Computed values

DFT (r2SCAN) predicts that KTlIn2F4 (Pm) has a V/N of 19.8 Å3/atom.

In the lab, Ni4Mo (I4/m) shows a volume of 11.66 Å³/atom (diffraction). hybrid DFT (HSE06) predicts that beta-Ni<sub>4</sub>Mo has a V/N of 11.2 Å3/atom.

r²SCAN+D3(BJ) gives K2TaNbO6 (Imm2) a V/N of 12.7 Å3/atom.

PET-OMat-S (machine-learned potential) gives hexagonal Hf<sub>2</sub>SiO (P6<sub>3</sub>/mmc) (+1.5% biaxial strain in the (0001) plane) a V/N of 14.9 Å3/atom.